Simulation summary

Calculations on Y6ScInN8 (P2/m) (-0.8% uniaxial strain along [100]) with DFT-PBEsol yield a m$_{e}$* of 0.21 m₀. With DFT-r2SCAN, we obtain for cubic NaBaSrO$_{6}$At (F$\bar{4}$3m, #216) (remark: doubtful) a hole effective mass (harmonic mean over directions) of 1.539 m₀. Calculations on Hf4Zn2Sn5 (P2/m) with DFT-PBEsol yield a cell volume per atom of 21 Å³/atom. With HSE06+D3(BJ), we obtain for Ag2I6Ir (R-3) a D(E) averaged from about 0.2 eV below to about 0.2 eV above E$_{F}$ of 0.788 states/eV per atom. Calculations on orthorhombic CuAgPtNiAl$_{4}$ (Pmmm, #47) with DFT-HSE06 yield a calculated band gap of 0.0 eV. With r²SCAN+rVV10, we obtain for trigonal Sn$_{3}$Zr$_{2}$SSe$_{9}$ (P3m1, #156) a calculated direct band gap of 1.151 eV. With PET-OMat-S (machine-learned potential), we obtain for tetragonal Co$_{4}$Ga$_{3}$Sn (P4/mmm, #123) a B$_{0}$ of 153 GPa. With vdW-DF3-opt1, we obtain for cubic LiMgPtPb (F$\bar{4}$3m, #216) a D(E) averaged from about 0.2 eV below to about 0.2 eV above E$_{F}$ of 0.265 states/eV per atom and a ⟨v$_{F}$⟩ of 9.591 10⁵ m/s. Calculations on tetragonal Ir$_{2}$PtCu (P4/mmm, #123) with DFT-r2SCAN yield an enthalpy of formation of 0.2 eV atom⁻¹. Calculations on hexagonal PdCo$_{3}$ (P6$_{3}$/mmc, #194) (spins parallel) with DFT-r2SCAN yield a D(E) averaged from about 0.2 eV below to about 0.2 eV above E$_{F}$ of 0.543 states/eV per atom, a spin polarization P close to the Fermi level of -53.44 % and a largest atomic spin magnetic moment of 2.045 μB. With MACE-MPA-0 (machine-learned potential), we obtain for Bi2TeO6 (Cmce) (+2% uniaxial strain along [010], other dimensions held) a strain energy per atom of 2.154 meV atom⁻¹ and a tension-positive uniaxial stress of 2.463 GPa. With r²SCAN+rVV10, we obtain for trigonal PtSn$_{4}$ (P3$_{1}$21, #152) a D(E) averaged from about 0.4 eV below to about 0.4 eV above E$_{F}$ of 0.367 states/eV per atom. With DFT-HSE06, we obtain for rhombohedral Ta$_{2}$Cr$_{3}$Ru (R$\bar{3}$m, #166) a calculated band gap of 0.0 eV. Calculations on tetragonal La$_{2}$Rh$_{4}$CuBi$_{3}$ (P$\bar{4}$m2, #115) with HISS yield a calculated band gap of 0.0 eV. With PET-OMat-S (machine-learned potential), we obtain for monteponite (CdO) (+1.6% biaxial strain in the (001) plane) a strain energy per atom of 3.212 meV atom⁻¹ and a half-trace of the in-plane stress tensor (compression negative) of 2.305 GPa. Calculations on tetragonal CoPt$_{4}$ (I4/mmm, #139) (spins ferromagnetic) with r²SCAN-L yield a net magnetic moment μ of 0.6 μB/atom. Calculations on CrPd12 (Im-3) with WC (remark: not the ground state) yield a D(E) averaged from about 0.4 eV below to about 0.4 eV above E$_{F}$ of 1.438 states/eV per atom, a spin polarization P close to the Fermi level of 20.67 % and a largest atomic spin magnetic moment of 1.687 μB. Calculations on cubic VSn (P2$_{1}$3, #198) with DFT-PBEsol yield a ν$_{VRH}$ of 0.370, a longitudinal wave speed c$_{L}$ in a polycrystal of 4.793 km/s, a S-wave velocity of the polycrystalline material of 2.176 km/s and a θ$_{D}$^el of 282.3 K. With DFT-r2SCAN, we obtain for orthorhombic ordered Sr$_{0.75}$Ca$_{0.25}$O (Cmmm, #65) (remark: doubtful) a m$_{e}$* of 0.54 m₀. With DFT (LDA), we obtain for Li2CN2 (I4/mmm) a cell volume per atom of 11 Å³/atom. As measured, it has a volume of 11.78 Å³/atom (diffraction). With DFT-PBEsol, we obtain for tetragonal ordered Ga$_{0.2}$Al$_{0.8}$As (I$\bar{4}$m2, #119) (-1% uniaxial strain along [110]) a calculated direct band gap of 1.321 eV. Calculations on hexagonal HfZr$_{5}$Se$_{6}$ (P$\bar{6}$2m, #189) with TM yield a D(E) averaged from about 0.4 eV below to about 0.4 eV above E$_{F}$ of 0.430 states/eV per atom. With DFT-HSE06, we obtain for tetragonal PuIn$_{3}$ (P4/mmm, #123) (+1.6% biaxial strain in the (001) plane) (remark: not the ground state) a D(E) averaged from about 0.4 eV below to about 0.4 eV above E$_{F}$ of 0.412 states/eV per atom and a largest atomic spin magnetic moment of 4.970 μB. With DFT-r2SCAN, we obtain for NbMoTi2O8 (C222) a spin polarization P close to the Fermi level of 78.32 % and a largest atomic spin magnetic moment of 2.188 μB. Calculations on tetragonal Co$_{2}$Pt$_{4}$AuCu (P4mm, #99) with DFT-r2SCAN yield a net magnetic moment μ of 0.7 μB/atom. With optPBE-vdW, we obtain for rhombohedral Zr$_{3}$NbC$_{2}$N$_{2}$ (R$\bar{3}$m, #166) a calculated band gap of 0.0 eV. With DFT-r2SCAN, we obtain for hexagonal LiLaPd (P$\bar{6}$2m, #189) (on the lattice of MgLaPd) an average nearest-neighbor distance of 2.933 Å and a mean Li-site bond distance (CN = 12) of 3.204 Å. Calculations on rhombohedral AgBiSe$_{2}$ (R$\bar{3}$m, #166) with DFT-r2SCAN yield a calculated band gap of 0.5 eV. As measured, AgBiSe2 (P-3m1) has a band gap of 0.6 eV (at an unstated temperature). Calculations on trigonal Mg$_{4}$Zn$_{4}$S$_{7}$Se (P3m1, #156) (+1.5% biaxial strain in the (10-10) plane) with MACE-MPA-0 (machine-learned potential) yield a cell volume per atom of 23 Å³/atom. With PET-OMat-S (machine-learned potential), we obtain for orthorhombic Sc$_{2}$Mn$_{4}$SiGeC$_{2}$ (Amm2, #38) a polycrystalline shear modulus in the Voigt-Reuss-Hill approximation of 60.70 GPa, an aggregate Young's modulus Y (VRH) of 159.6 GPa, a ν$_{VRH}$ of 0.315, a longitudinal wave speed c$_{L}$ in a polycrystal of 6.360 km/s, a S-wave velocity of the polycrystalline material of 3.307 km/s and a θ$_{D}$^el of 468.6 K. Calculations on C3Cl3N3 (C2/c) with DFT (LDA) yield a hole effective mass (harmonic mean over directions) of 2.022 m₀. Calculations on orthorhombic LiCN (Pnma, #62) (+2.4% shear strain between [001] and [010]) with DFT-r2SCAN yield a m$_{e}$* of 1.08 m₀.